Calculated properties

With r2SCAN, we obtain for Zr2CoSi2 [C2/m] (-1% uniaxial strain along [100]) a cell volume per atom of 15.8 Å3/atom.
Calculations on Al<sub>7</sub>AuCa<sub>2</sub> [P4mm, no. 99] with BLYP yield a density of states within about 0.2 eV of the Fermi energy of 0.233 states/eV per atom.
Calculations on CaMgO<sub>2</sub> [Pmmn, no. 59] (in the MgCdO<sub>2</sub> lattice) with HSE06 yield a calculated band gap of 6.04 eV.
With LDA, we obtain for KS<sub>2</sub>Y [P6<sub>3</sub>/mmc, no. 194] (in the RbYS<sub>2</sub> lattice) a calculated band gap of 2.21 eV. In the lab, KS2Y (R-3m) shows a band gap of 4.01 eV (doped, band edge in photoluminescence excitation).
With PBEsol+SOC, we obtain for Ag<sub>2</sub>MnPbTe<sub>4</sub> [I-42m, no. 121] a density of states within about 0.2 eV of the Fermi energy of 0.416 states/eV per atom, a largest atomic spin magnetic moment of 3.913 μ_B and a magnitude of the largest atomic orbital magnetic moment of 0.044 μ_B.
Calculations on CN<sub>3</sub>Nb<sub>2</sub>W<sub>2</sub> [P3m1, no. 156] with r2SCAN yield a crystal density of 11.95 g/cm3, a mean NN distance of 2.173 angstrom, a cell length a of 2.893 angstrom, a c lattice constant of 11.65 angstrom and an avg. NN distance at the W site (6 neighbors) of 2.145 angstrom.
Calculations on W2IrCu [Fmmm] with optB88-vdW yield a cell volume per atom of 14.7 Å3/atom.
Calculations on NiTiZr<sub>2</sub> [P4/mmm, no. 123] with HSE06 yield a heat of formation of -0.12 eV per atom.
Calculations on Br<sub>2</sub>Li<sub>4</sub>NNa [R-3m, no. 166] with HSE06 yield a calculated band gap of 2.53 eV.
With r2SCAN, we obtain for CdCu<sub>2</sub>S<sub>3</sub>SeSn [Cm, no. 8] a mean nearest-neighbour (NN) distance of selenium for a coordination number of 4 of 2.525 angstrom and a mean nearest-neighbour (NN) distance of sulfur for a coordination number of 4 of 2.402 angstrom.
Calculations on Ag2Ni2AsP [P4mm] (on the lattice of Rh2Ni2AsP) with LDA yield a calculated band gap of 0.00 eV.
Calculations on cubic antiperovskite Mg<sub>3</sub>NSb (P = 2 GPa) with PBEsol+D3(BJ) yield a cell volume per atom of 15.3 Å3/atom.